Calculated properties

[DFT (PBE)] o-HfO2 (Pca21), O-site N (N_O) (3-fold site), sublattice concentration 1/16: net spin magnetisation per cell = 1 Bohr magnetons, max. atomic spin moment ms = 0.591 Bohr magnetons
[DFT (PBEsol)] RhNi5Al6 (P4/mmm): lattice constant a = 2.885 angstrom, lattice parameter c = 17.28 angstrom
[DFT (PBE)] AgAl3, (010) film, about 12 Å thick ({110} on the underlying cubic axes), with Co for the outermost Ag: workfunction = 4.2 eV
[DFT (PBEsol)] scheelite-type LuVO4 (I41/a): V/N = 11 Å^3/atom [expt.: LuVO4 (I41/amd): volume 12.80 Å³/atom (298 K, diffraction)]
[DFT (PBEsol)] Pt, (0 0 1) face, thickness t = 15.9 Å (remark: doubtful: it includes the strain energy of another functional's geometry): surface energy γ = 2.3 J m⁻² [expt.: Pt (Fm-3m): mean surface energy 2.28 J/m² (solid at melting point)]
[r2SCAN+D3(BJ)-ATM] GeSiO4 (Cmmm), (100) surface, 6.1 Å film: surface energy γ = 1.2 J m⁻²
[PBE+D3(BJ)] berndtite (SnS2) (P-3m1), free-standing 2D crystal, 4-layer-thick film: avg. NN distance rNN = 2.580 angstrom, out-of-plane distance between the outermost atoms = 20.42 angstrom, mean interlayer spacing ⟨d⟩ = 5.821 angstrom
[DFT (PBEsol)] MgMnO3 (R-3), Au substituting for Mg, 1 in 8: net spin magnetisation per cell = 0.999 Bohr magnetons, max. atomic spin moment ms = 2.658 Bohr magnetons